Calculations on RuCoAl2 in Fm-3m with r2SCAN yield a volume of 12 Å³/atom.
Calculations on Ag in Im-3m with SevenNet-0 (machine-learned potential) yield a volume of 18 Å³/atom. Experimentally, Ag (Fm-3m) has a volume of 17.05 Å³/atom (293 K, diffraction).
With PBEsol, we obtain for MoSi₆W₂ in C222 (uniaxial strain ∥ [100]: -1.5%) an energy relative to the unstrained cell of 3.955 meV/atom and a uniaxial stress, positive in tension of -6.367 GPa.
With SCAN, we obtain for GeBeSeTe in P-6m2 a density of states within about 0.2 eV of the Fermi level of 0.175 states/eV per atom.
Calculations on Ag9InSnSb in P4mm (+2.4% uniaxial strain along [110]) with PBE yield a volume of 20 Å³/atom.
With PBEsol, we obtain for IrO₄Sr₂ in I4/mmm a lattice constant a of 3.907 Å, a lattice constant c of 12.57 Å, a density of 7.469 g/cm³ and a mean distance to the nearest neighbour of 2.109 Å. Measurements on it find a = 3.89, c = 12.92 Å (K2MgF4 type).
With PBE+D3(BJ), we obtain for Ag₃In₃Li₂ in Cm a volume of 18 Å³/atom.
Calculations on HfO₆Pb₂Ti in Pmm2 (uniaxial strain ∥ [010]: -2%) with PBEsol yield a lattice constant a of 4.024 Å, a lattice constant b of 7.776 Å, a lattice constant c of 4.233 Å, a density of 9.236 g/cm³, a mean distance to the nearest neighbour of 2.034 Å and a shortest distance from Ti to its first shell of neighbours of 1.770 Å.
Calculations on 4H-CSi (-1.5% (10-10) biaxial strain) with PBEsol yield a volume of 10 Å³/atom. Experimentally, unstrained CSi (R3m) has a volume of 10.35 Å³/atom (diffraction).
With PBE, we obtain for fluorite-type H₂Zr (remark: doubtful: the cell is unstable against strain in DFT) an elastic constant C11 of 89.23 GPa, an elastic constant C12 of 155.8 GPa and an elastic constant C44 of -32.75 GPa.
Calculations on WTaS2Se2 in P3m1 with LDA (remark: doubtful: it includes the strain energy of another functional's geometry) yield a formation energy of -0.9 eV/atom.
With PBE+D3(BJ), we obtain for InGaSSe in P-3m1 a lowest optical phonon at the zone centre (negative if imaginary) of 17.81 cm⁻¹.
Calculations on Na₈Ni₅O₁₀ in Cm with PBE+U yield a net magnetic moment of 0.1 μB/atom.
Calculations on L11 CuNi with PBEsol yield a density of states within about 0.2 eV of the Fermi level of 0.863 states/eV per atom and a mean Fermi velocity of 3.462 10⁵ m/s.
With PBE+D3(BJ), we obtain for TiReS4 in P-6m2 (on the lattice of WReS4) a density of states within about 0.2 eV of the Fermi level of 0.738 states/eV per atom, a spin polarisation near the Fermi level of 23.19 % and a largest spin moment on one atom of 0.374 μB.
Calculations on MnCoNi6 in P4/mmm (+2% uniaxial strain along [001]) with PBEsol yield a calculated band gap of 0.0 eV.
With PBE, we obtain for V3InGa2 in Pbcm a formation energy of 0.0 eV/atom.
With r2SCAN+D3(BJ), we obtain for ordered Mg₀.₅Cd₀.₅Te in R3m a volume of 34 Å³/atom.
With PBE, we obtain for CuO in P4₂/mmc (uniaxial strain ∥ [001]: -1.5%) a calculated band gap of 0.0 eV.
With r2SCAN, we obtain for MoSe₂TaTe₂ in P3m1 a density of states within about 0.2 eV of the Fermi level of 0.476 states/eV per atom.
Calculations on Cd₄Mn₂Sc₅ in Pbam with PBE yield a volume of 21 Å³/atom.
Calculations on Mg3Sb2 in P-3m1 (-3% biaxial strain in the (10-10) plane) with PBEsol (remark: without LO-TO splitting) yield a highest zone-center phonon frequency of 252 cm-1.
With PBE, we obtain for C₂N₃Zr₅ in R-3m (-2.25% (0001) biaxial strain) a density of states within about 0.2 eV of the Fermi level of 0.261 states/eV per atom, an energy relative to the unstrained cell of 20.80 meV/atom and a mean in-plane stress, positive in tension of -11.91 GPa.
Calculations on CdPbTe₂ in P3m1 with HSE06@PBE yield a calculated smallest direct gap of 1.925 eV.
With LDA, we obtain for SnCSi2O8 in C2 a calculated smallest direct gap of 2.779 eV.
With PBE, we obtain for SnSi7Ge8 in Cm a hole mass (harmonic mean over directions) of 0.115 m_e.
Calculations on B₄NPSb₂ in R3m (1 GPa) with PET-MAD-S 1.6 (machine-learned potential) yield a volume of 14 Å³/atom.
Calculations on Ba₂HfO₆Zr in Fm-3m (+1% (001) biaxial strain) with PET-OMat-S (machine-learned potential) yield an energy relative to the unstrained cell of 3.028 meV/atom and a mean in-plane stress, positive in tension of 3.157 GPa.
With rev-vdW-DF2, we obtain for Cu₃Fe₃SSe₅ in P3m1 (+3% (0001) biaxial strain) a net magnetic moment of 0.6 μB/atom.
With PBEsol, we obtain for Ag₂CMg₂O in R3m (+1.6% (0001) biaxial strain) a calculated band gap of 0.0 eV.
With PET-MAD-S 1.6 (machine-learned potential), we obtain for ordered Mg₀.₅Zn₀.₅Se in P3m1 (-1.6% (0001) biaxial strain) (remark: without LO-TO splitting) a highest zone-center phonon frequency of 304 cm-1.
With PBEsol, we obtain for O₅Ta₂ in Cmmm (remark: without LO-TO splitting) a highest zone-center phonon frequency of 855 cm-1.